With DFT (r2SCAN), we obtain for Ca2ZnSn3 (#194) a volume of 28 Å³/atom.

Calculations on strontium yttrium tantalate (#87) with hybrid DFT (HSE06) yield a calculated band gap of 5.5 eV. When Sr2YTaO6 (P21/c) is measured, the band gap is 4.7 eV (powder, diffuse reflectance).